First-principles data

We ran SCAN on ZnCr2O4 [Fd-3m] and found that its polycrystalline shear modulus G is 81.6 GPa, its E$_{iso}$ is 216 GPa, its polycrystalline Poisson's ratio ν is 0.326, its elastic tensor component C$_{11}$ is 292 GPa, its elastic tensor component C$_{12}$ is 164 GPa and its elastic tensor component C$_{13}$ is 164 GPa. Measurements on YRh (Pm-3m) find a = 3.41 Å (CsCl type, 298 K). We ran r2SCAN+rVV10 on CsCl-type YRh and found that its unit cell dimension a is 3.402 Å. We ran HSE06 on cubic RbBH$_4$ [F-43m, No. 216] and found that its calculated band gap E$_g$ is 7.36 eV. In experiments on Co3O4 (Fd-3m), the highest zone-centre phonon is 690 cm⁻¹ (roughly, at room temperature, by Raman scattering, on a polycrystal). When Co$_3$O$_4$ [Fd-3m, No. 227] is calculated with r2SCAN+U (remark: without LO-TO splitting), the highest optical phonon frequency at Γ is 710 cm-1. We ran revPBE on L12 ZrRh$_3$ and found that its formation energy from the elements is -0.69 eV per atom. In experiments on C (Fd-3m), the C44 is 576 GPa (diamond, single crystal, 298 K, adiabatic). When diamond (C) is calculated with MS2, the elastic tensor component C$_{33}$ is 1125 GPa, the elastic tensor component C$_{44}$ is 598 GPa and the elastic tensor component C$_{66}$ is 598 GPa. As measured, PbBrF (P4/nmm) has a volume of 22.10 Å³/atom (diffraction). When PbBrF [P4/nmm] is calculated with r2SCAN, the cell volume per atom is 22.5 A^3/atom. Measurements on Bi2Te3 (R-3m) find a band gap of 0.17 eV (rhombohedral tetradymite). We ran r2SCAN, corrected for spin-orbit coupling on rhombohedral Bi$_2$Te$_3$ and found that its calculated band gap E$_g$ is 0.00 eV.